{"compound": "Sn5Co2La4", "space_group": "C2/m", "method": "DFT-PBE", "a-axis lattice constant [Å]": 14.33, "lattice constant b [Å]": 4.620, "unit-cell edge length c [Å]": 11.12, "β (conventional cell) [deg]": 128.3}
{"compound": "Al2GaInSb4", "space_group": "P-4m2", "system": "+2% strain along the [110] axis, no transverse cell relaxation", "method": "DFT-PBE", "elastic strain energy [meV/atom]": 2.652, "uniaxial stress σ (positive in tension) [GPa]": 1.364}
{"compound": "TeI2", "space_group": "P42/mnm", "system": "at p = 1 GPa", "method": "HSE06@PBE", "theoretical electronic band gap [eV]": 0.73}
{"compound": "VTaAl2O8", "space_group": "Cm", "system": "in the Al2TaNbO8 lattice", "method": "r2SCAN+rVV10", "theoretical minimum direct energy gap [eV]": 2.466}
{"compound": "Nowotny–Juza ZnLiP", "method": "SCAN", "hole eff. mass (directional harmonic avg.) [m0]": 0.242}
{"compound": "Nb2LiNaO6", "space_group": "R3", "method": "PW91", "remark": "doubtful: the k-points may have missed a band edge, or a crossing of bands", "CBM effective mass [m0]": 1.26}
{"compound": "GaPtMn", "space_group": "P63/mmc", "system": "-1.6% biaxial strain parallel to (0001)", "method": "SevenNet-0 (machine-learned potential)", "elastic strain energy [meV/atom]": 5.986, "mean biaxial stress (tension positive) [GPa]": -4.144}
{"compound": "SnGeTe2", "space_group": "Cm", "method": "hybrid DFT (HSE06)", "theoretical minimum direct energy gap [eV]": 0.518}
{"compound": "coesite (SiO2)", "method": "DFT-PBEsol", "shortest O nearest-neighbour distance [Å]": 1.607, "longest O bond length in the first coordination shell [Å]": 1.631}
{"compound": "Sb2SeTe2", "system": "2D slab, biaxial in-plane strain ε = +1.2%", "method": "hybrid DFT (HSE06)", "E_vac − E_VBM [eV]": 5.44}
{"compound": "CdTe", "system": "+1.5% biaxial strain parallel to (001)", "measured": "unstrained CdTe (cubic, F-43m): density 5.87 g/cm³ (300 K)", "method": "DFT (r2SCAN)", "volumetric mass density [g/cm^3]": 5.601, "average nearest-neighbour interatomic distance [Å]": 2.849, "shortest Te nearest-neighbour distance [Å]": 2.849, "longest Te bond length in the first coordination shell [Å]": 2.849, "strain perpendicular to the (001) plane [%]": -2.064}
{"compound": "wurtzite AlN", "space_group": "P63mc", "system": "+2% uniaxial strain along [11-20]", "measured": "AlN (F-43m): highest zone-centre phonon 646 cm⁻¹ (film, infrared spectroscopic ellipsometry)", "method": "DFT-PBEsol", "remark": "without LO-TO splitting", "ω_max(Γ) [cm⁻¹]": 708}